formula & symmetry & system & theory & result & measured \\
\hline
CaMn3C4 & P-43m & double counting: fixed, kelvin: 600 & PBEsol+DMFT at 600 K with a fixed double counting, paramagnetic & charge gap of the paramagnetic DMFT solution 0.0 eV; DMFT mass renormalization 2.1; coefficient of the T-linear electronic heat capacity per formula unit in DMFT 69.3 mJ/(mol K²); DMFT long-time local moment along one axis in the paramagnetic state, maximum over sites 1.0 μB; largest DMFT instantaneous local moment m$_{inst}$ along the spin quantisation axis 2.14 μB & - \\
BeAl$_{2}$O$_{4}$ & I-42d & - & r2SCAN & theoretical smallest direct gap 5.64 eV & BeAl2O4 (Pnma): band gap 9.0 eV (single crystal, 300 K, estimate from VUV reflection and luminescence excitation spectra) \\
ZnAl2Se4 & Fd-3m & - & r2SCAN & rigidity modulus 39 GPa; modulus of elasticity in tension 100 GPa & - \\
Sc3Ni2PdAl3 & P-62m & - & r2SCAN & bulk modulus 116 GPa & - \\
PbFCl-type BaIF & - & - & r2SCAN & E$_{form}$ -3.20 eV/atom & - \\
LaBi2O4I & P4/mmm & no spin & PBE & atomic volume 20.1 Å3/atom & LaBi2O4I (P4/mmm): volume 19.32 Å³/atom (diffraction) \\
MnFeCo$_{3}$ & C2/m & - & r2SCAN & maximum local magnetic moment 3.34 μB; saturation magnetic polarisation J$_{s}$ 2.37 T; unsigned degree of spin polarisation at E$_{F}$ 2 %; E(lowest non-FM order) − E(FM) 138 meV per magnetic atom & - \\
Pd2InGa & P21 & - & r2SCAN & crystallographic density D$_{x}$ 10.07 g/cc; ΔE vs. competing phases 22 meV/atom; atomization energy per atom 3.95 eV/atom; electronic density of states at the Fermi level N(E$_{F}$) 0.31 per eV per atom & - \\